DFT results

We ran mBJ on monoclinic YLaTaNbO8 (P2) and found that its direction-averaged hole mass m_h (harmonic mean) is 2.610 m_e.

We ran PBEsol on monoclinic ordered Sn0.25Si0.75O2 (P2/m) (+1.5% uniaxial strain along [001], other dimensions held) (remark: without LO-TO splitting) and found that its maximum zone-center phonon frequency (no LO-TO splitting) is 897 cm-1.

When cubic trisilicon tetranitride is calculated with PET-OMAD-S (machine-learned potential), the formation energy per atom is -1.18 eV atom⁻¹. When it is measured, the formation enthalpy is -776 kJ/mol (powder, oxide melt drop solution calorimetry).

When Al2AsSb (P-4m2) is calculated with PBE, the cell volume per atom is 26.9 A^3/atom.

When VSe (Cmcm) is calculated with LDA, the highest spin moment of any atom is 1.746 μ_B.

We ran PBEsol on PbAl2SnO6 (Fm-3m) and found that its cell volume per atom is 10.5 A^3/atom.

We ran PET-OMat-S (machine-learned potential) on Pd5CuSn2 (Pmm2) and found that its cell volume per atom is 16.1 A^3/atom.

We ran r2SCAN on tetragonal plumbous bromide (P42/mnm) and found that its cell volume per atom is 38.6 A^3/atom. As measured, PbBr2 (Pnma) has a volume of 30.32 Å³/atom (diffraction).

When tetragonal CoPt2Ni3Si6 (P4mm) is calculated with optB88-vdW, the cell volume per atom is 13.0 A^3/atom.

We ran PBEsol on cubic Sr2PbSnO6 (Fm-3m) and found that its cell volume per atom is 14.2 A^3/atom.

We ran TPSS on rhombohedral YbPbSe2 (R-3m) (remark: doubtful: it includes the strain energy of another functional's geometry) and found that its formation energy per atom is -1.38 eV atom⁻¹.

We ran PET-OMat-S (machine-learned potential) on trigonal InAl3B2N6 (P3m1) and found that its cell volume per atom is 9.9 A^3/atom.

We ran PBEsol on D022 Mn3Ga (+2% uniaxial strain along [100]) and found that its cell length c is 6.946 angstrom, its ρ is 8.060 g/cm³, its mean NN distance is 2.516 angstrom, its shortest Mn–X distance (X in the first shell) is 2.508 angstrom, its longest Mn–neighbour distance in the first coordination sphere is 2.639 angstrom and its avg. transverse strain ε_T is -0.904 %. Experiment gives unstrained Mn3Ga (tetragonal, I4/mmm) a = 3.91, c = 7.1 Å and a density of 7184 kg/m³ (300 K, from X-ray cell).

When hexagonal indium mononitride (P63/mmc) is calculated with PBE+SOC, the energy relative to wurtzite is 352.9 meV/atom.

We ran PBEsol on orthorhombic rubidium tantalate (Amm2) and found that its calculated direct band gap is 3.050 eV.

When Ru5Mo3 (R32) is calculated with LDA (remark: doubtful), the near-Fermi-level density of states (DOS, window half-width ≈ 0.2 eV) is 0.971 states/eV per atom.